Calculated properties

rutile germania (space group P4₂/mnm), (110) in-plane biaxial strain of -0.75%; r²SCAN; softest optical mode frequency at q = 0 (negative if unstable): 159.6 cm⁻¹; ε∞ (isotropic average): 3.954; long-wavelength refractive index n∞ averaged over polarisation directions: 1.988; vs measured: unstrained GeO2 (P42/mnm): electronic permittivity = 4.4 (along c); unstrained GeO2 (tetragonal, rutile, P42/mnm): refractive index = 2.05
TiZn₃ (space group P6₃/mmc); PET-OMat-S (machine-learned potential); cell volume per atom: 15.0 Å³ per atom; vs measured: TiZn3 (Pm-3m): volume = 15.20 Å³/atom (diffraction)
Sc2AgCu (space group Cmcm); LDA; cell volume per atom: 17.2 Å³ per atom
MgScRu (space group P-62m); optB86b-vdW; formation enthalpy: -0.22 eV atom⁻¹
VCuAl (space group I4mm); PET-OMAD-S (machine-learned potential); incompressibility: 150 GPa
Zn2STe (space group P-4m2), +1.6% uniaxial strain along [001], other dimensions held; HSE06; theoretical Eg: 1.87 eV; vs measured: unstrained ZnS0.5Te0.5 (alloy): band gap = 2.36 eV
AgIr₇ (space group P4/mmm); PBEsol (remark: without LO-TO splitting); ω_max(Γ): 209 cm⁻¹
P₂Se (space group P2₁/m); HSE06+D3(BJ); theoretical Eg: 0.66 eV
Ti₆Ga₂C (space group Fm3̄m); MACE-MPA-0 (machine-learned potential); formation enthalpy: -0.51 eV atom⁻¹
RuCo₄Al₅ (space group P4/mmm); MACE-MPA-0 (machine-learned potential); formation enthalpy: -0.61 eV atom⁻¹
Tl₃TeBr (space group C2/m), (100) in-plane biaxial strain of +3%; PBEsol; softest optical mode frequency at q = 0 (negative if unstable): 16.36 cm⁻¹
ZrTiO₄ (zirconium titanate) (space group C2), (001) in-plane biaxial strain of +3%; r²SCAN; theoretical Eg: 3.23 eV; vs measured: unstrained ZrTiO4 (alloy, Pbcn): band gap = 3.65 eV (diffuse reflectance at room temperature)
InAlSb2 (space group P3m1), -2.25% biaxial strain in the (0001) plane, other dimensions held; r²SCAN0; theoretical direct band gap: 2.139 eV
LuAl₂GaN₄ (space group Pmm2); PBEsol; formation enthalpy: -1.18 eV atom⁻¹
Sr₂Sn₄SbAs₃ (space group Cm); PET-OMAD-S (machine-learned potential); polycrystalline transverse sound velocity: 2.216 km s⁻¹; θD^el: 239.9 K
L12 Ni3Sn (space group Pm-3m); AM05; cell volume per atom: 12.4 Å³ per atom; vs measured: volume = 13.03 Å³/atom (diffraction)